Calculations on NiAs-type PtSn in P63/mmc ((0001) plane strained biaxially by -0.75%) with DFT-PBEsol yield a DOS within ~0.2 eV of EF of 0.361 states/eV per atom, an average electron speed at the Fermi level of 9.792 10⁵ m/s, a ΔE vs. the undeformed cell of 1.850 meV atom⁻¹ and a mean in-plane stress σ∥ (positive = tensile) of -2.084 GPa.

With rMS-RPBEl, we obtain for MnPd2In in Fm-3m (at 2.5 GPa) a DOS within ~0.2 eV of EF of 0.431 states/eV per atom, an average electron speed at the Fermi level of 8.016 10⁵ m/s, an electron spin polarization in an energy window around EF of -17.87 % and a largest local spin magnetic moment μ_spin of 4.123 Bohr magnetons. In experiments on MnPd2In (Fm-3m) at ambient pressure, the ordered moment is 4.3 μB (powder, for Mn, neutron diffraction).

With WC, we obtain for ZrSi2 in P6/mmm a DOS within ~0.2 eV of EF of 0.512 states/eV per atom, an average electron speed at the Fermi level of 7.354 10⁵ m/s and a ΔE (vs. Cmcm phase) of 364.1 meV atom⁻¹.

Calculations on AgCo2Al3 in P4/mmm with LAK yield a DOS within ~0.2 eV of EF of 0.442 states/eV per atom.

With DFT-r2SCAN, we obtain for LaAg2Al2 in I4/mmm (on the lattice of LaAg2Sn2) a DOS within ~0.2 eV of EF of 0.796 states/eV per atom, a direction-averaged Drude plasma frequency of 4.790 eV, a bare in-plane plasma frequency ωp,ab of 4.678 eV, a c-axis Drude plasma frequency of 5.007 eV, a ρ0λ averaged over transport directions of 12.22 10⁻¹⁶ Ω m² and a bulk resistivity × MFP, basal plane of 12.39 10⁻¹⁶ Ω m².

With DFT-PBEsol, we obtain for ZrHf2SSe5 in P3m1 (in the ZrPt2SSe5 lattice) a DOS within ~0.2 eV of EF of 0.137 states/eV per atom.

With N12, we obtain for MgRu2Ge2 in I4/mmm a DOS within ~0.2 eV of EF of 0.254 states/eV per atom, a Hill-averaged shear modulus GH of 33.23 GPa, a Hill Young's modulus EH of 92.56 GPa, an elastic stiffness constant C11 of 181.7 GPa, an elastic stiffness constant C12 of 134.9 GPa and an elastic stiffness constant C13 of 112.9 GPa.

With DFT-r2SCAN, we obtain for BaGa3In in I4mm (on the lattice of BaGa3Al) a DOS within ~0.2 eV of EF of 0.283 states/eV per atom.

With DFT-PBEsol, we obtain for ZrNi2P2 in P-3m1 a DOS within ~0.2 eV of EF of 0.730 states/eV per atom, a Hill-averaged shear modulus GH of 75.87 GPa, a Hill Young's modulus EH of 199.0 GPa, an elastic stiffness constant C11 of 272.8 GPa, an elastic stiffness constant C12 of 112.6 GPa and an elastic stiffness constant C13 of 134.0 GPa.

Calculations on CaLaPdAg in F-43m with WC yield a DOS within ~0.2 eV of EF of 0.665 states/eV per atom and an average electron speed at the Fermi level of 5.142 10⁵ m/s.

Calculations on Zr2AgAl in I4/mmm with TM yield a DOS within ~0.2 eV of EF of 0.855 states/eV per atom and an average electron speed at the Fermi level of 3.961 10⁵ m/s.

With r²SCAN+SOC, we obtain for Ir5Pt3 in P4/mmm (at 2.5 GPa) a DOS within ~0.2 eV of EF of 1.225 states/eV per atom.

Calculations on NbRu2Al in Fm-3m ((001) plane strained biaxially by +1%) with MS0 yield a DOS within ~0.2 eV of EF of 0.033 states/eV per atom, a ΔE vs. the undeformed cell of 4.176 meV atom⁻¹ and a mean in-plane stress σ∥ (positive = tensile) of 4.846 GPa.

With DFT (LDA), we obtain for BaCu4As2 in R-3m a DOS within ~0.2 eV of EF of 0.297 states/eV per atom.

Calculations on Sc3ZnC in P63/m (on the lattice of Sc3ZnO) with vdW-DF3-opt1 yield a DOS within ~0.2 eV of EF of 0.702 states/eV per atom.

Calculations on TiNbPtAl3 in Amm2 with HSEsol yield a DOS within ~0.2 eV of EF of 0.399 states/eV per atom.

Calculations on MgTaN2 in R-3m with SG4 yield a DOS within ~0.2 eV of EF of 0.255 states/eV per atom, an average electron speed at the Fermi level of 6.853 10⁵ m/s, a direction-averaged Drude plasma frequency of 5.662 eV, a bare in-plane plasma frequency ωp,ab of 6.592 eV, a c-axis Drude plasma frequency of 3.043 eV and a ρ0λ averaged over transport directions of 10.98 10⁻¹⁶ Ω m².

Calculations on ScMnCo4 in F-43m with DFT-r2SCAN yield a DOS within ~0.2 eV of EF of 0.943 states/eV per atom, an electron spin polarization in an energy window around EF of -73.26 % and a largest local spin magnetic moment μ_spin of 3.850 Bohr magnetons.

With DFT-r2SCAN, we obtain for SrCuNiP2 in I-4m2 a DOS within ~0.2 eV of EF of 0.299 states/eV per atom, a direction-averaged Drude plasma frequency of 4.107 eV, a bare in-plane plasma frequency ωp,ab of 4.180 eV, a c-axis Drude plasma frequency of 3.957 eV, a ρ0λ averaged over transport directions of 17.29 10⁻¹⁶ Ω m² and a bulk resistivity × MFP, basal plane of 17.07 10⁻¹⁶ Ω m².

Calculations on Na3CdF6 in R3 with BEEF-vdW (remark: doubtful: the average over energy may be far from the value at the Fermi level itself, and can even change the other way) yield a DOS within ~0.2 eV of EF of 1.161 states/eV per atom.

Calculations on CoAg2Cu in P4/mmm with optPBE-vdW yield a DOS within ~0.2 eV of EF of 0.838 states/eV per atom, an average electron speed at the Fermi level of 3.258 10⁵ m/s, an electron spin polarization in an energy window around EF of -63.49 % and a largest local spin magnetic moment μ_spin of 1.767 Bohr magnetons.

Calculations on Cu2VS4 in P-42m ((001) plane strained biaxially by +2.4%) with rVV10 yield a DOS within ~0.2 eV of EF of 0.807 states/eV per atom, a ΔE vs. the undeformed cell of 7.369 meV atom⁻¹ and a mean in-plane stress σ∥ (positive = tensile) of 2.164 GPa.

With DFT-PBEsol, we obtain for Ni3In2Ge in P6/mmm (in the Ni3In2Sn lattice) a DOS within ~0.2 eV of EF of 0.642 states/eV per atom and a largest local spin magnetic moment μ_spin of 0.000 Bohr magnetons.

Calculations on Au7Pt in Fm-3m with BEEF-vdW yield a DOS within ~0.2 eV of EF of 0.288 states/eV per atom.